Simulation summary

Compound & Space group & System & Method & Result & experimental value \\
\hline
TiSnTe$_4$ & P3m1, No. 156 & In-for-Sn substitution, 1 in 4 & PBE+D3(BJ) & a-axis lattice constant 3.913 Å; unit cell dimension c 12.82 Å; average bond length at the dopant site (6 nearest neighbors) 2.916 Å; ΔV$_{atom}$/V$_{atom}$ -0.474 % & - \\
Ga2AlP3 & Cc & - & DFT (PBEsol) & mean atomic volume 20.2 Å3/atom & - \\
SrNi$_2$Ge$_2$(100) surface & I4/mmm, No. 139 & 6.2 Å film & SevenNet-l3i5 (machine-learned potential) & E$_{surf}$ 0.75 J/m^2 & - \\
BAs (boron arsenide) & - & 2D sheet & DFT (PBEsol) & electron affinity 4.25 eV & - \\
InAlAsP(11$\bar{2}$0) surface & P3m1, No. 156 & 8.2 Å film & r2SCAN meta-GGA & electron affinity 3.69 eV & - \\
Pt$_4$SSe$_7$ & - & neutral missing Pt atom (site 3 of 3) in a sheet, 24-atom cell & DFT (PBE) & height difference Δz between the highest and lowest atoms 3.637 Å; average outward movement of the atoms coordinating the defect site -0.095 Å; maximum host-atom displacement 0.680 Å & - \\
rutile vanadium dioxide(100) surface & P4$_2$/mnm, No. 136 & 6.9 Å film & SevenNet-l3i5 (machine-learned potential) & E$_{surf}$ 0.93 J/m^2 & - \\
GeSiN$_2$O(100) surface & P2$_1$, No. 4 & 9.7 Å film & HSE06@PBE & calculated E$_{gap}$ 4.24 eV & - \\
CdZnSSe(11$\bar{2}$0) surface & R3m, No. 160 & 6.1 Å film & HSE06@PBE & calculated smallest direct gap 2.653 eV & Cd0.5Zn0.5S0.5Se0.5 (wurtzite, P63mc): band gap 2.45 eV (film, 300 K, optical transmission) \\
MnAs (manganese arsenide) & Pnma, No. 62 & (100) slab, 8.1 Å film & DFT (PBEsol) & E$_{surf}$ 2.08 J/m^2 & - \\
PtCu & P4mm & - & DFT-LDA & mean atomic volume 12.8 Å3/atom & - \\
YAl$_3$N$_4$(11$\bar{2}$0) surface & P3m1, No. 156 & 6.5 Å film & DFT (PBE) & calculated E$_{gap}$ 2.18 eV & - \\
body-centered cubic gold(111) surface & - & 13.1 Å film & PBE+D3 & mean density of states in a window of roughly ±0.2 eV centred on E$_F$ 0.264 states/eV per atom & - \\
Mg4SiGe & R-3m & (11-20) surface, 6.7 Å film & DFT (PBEsol) & electron work function 4.14 eV & - \\
MoN$_2$ (molybdenum dinitride) & P6$_3$/mmc, No. 194 & Ta-for-Mo substitution, 1 in 8 & DFT (PBEsol) & a-axis lattice constant 2.900 Å; unit cell dimension c 7.724 Å; average bond length at the dopant site (6 nearest neighbors) 2.102 Å; ΔV$_{atom}$/V$_{atom}$ 1.122 % & - \\
cubic BaCl2 & Fm-3m & - & r2SCAN meta-GGA & mean atomic volume 32.9 Å3/atom & volume 32.95 Å³/atom (diffraction) \\